Simulation summary

Q: What does DFT (PBEsol) give for LiNiO₂ (Imma)?
A: The average volume per atom is 8.0 Å3/atom.

Q: What does PET-MAD-S 1.6 (machine-learned potential) give for Ge₂Si (C2/m) (under biaxial strain of +0.5% in the (001) plane)?
A: The average volume per atom is 22.0 Å3/atom.

Q: What does Stillinger-Weber (force field) give for ZnS (P6₃mc) (initially P63mc)?
A: The average volume per atom is 19.7 Å3/atom.
Experimentally, ZnS (P63mc) has a volume of 19.78 Å³/atom (16-layer polytype, diffraction).

Q: What does vdW-DF give for rhombohedral Al₄C₃ (under biaxial strain of +3% in the (0001) plane)?
A: The average volume per atom is 12.6 Å3/atom.
When unstrained Al4C3 (R-3m) is measured, the volume is 11.42 Å³/atom (diffraction).

Task: estimate the MACE-MPA-0 (machine-learned potential) result for HgTe (P6₄22).
Answer: average volume per atom 32.2 Å3/atom
In the lab, HgTe (F-43m) shows a volume of 34.01 Å³/atom (diffraction).

Q: What does PET-OMAD-S (machine-learned potential) give for HfTiSi₂ (Cmmm)?
A: The average volume per atom is 15.7 Å3/atom.

Q: What does PET-OMat-S (machine-learned potential) give for Ba₃SrSi₈ (R32)?
A: The average volume per atom is 25.3 Å3/atom.

Task: estimate the DFT (PBEsol) result for InS (Pnma).
Answer: average volume per atom 22.9 Å3/atom
When InS (Pnma) is measured, the volume is 23.28 Å³/atom (diffraction).

Task: estimate the DFT-LDA result for Cd₃HgTe₄ (P-43m) (under biaxial strain of -1% in the (001) plane).
Answer: average volume per atom 33.0 Å3/atom

Q: What does GFN1-xTB (tight binding) give for InAl₂P₃ (Imm2)?
A: The average volume per atom is 23.0 Å3/atom.

Q: What does PET-OMat-S (machine-learned potential) give for Fe₉CoPtPd (Pm) (-0.8% [001] uniaxial strain)?
A: The average volume per atom is 12.5 Å3/atom.

Task: estimate the DFT (PBE) result for FeCoB₂ (Cc).
Answer: average volume per atom 7.8 Å3/atom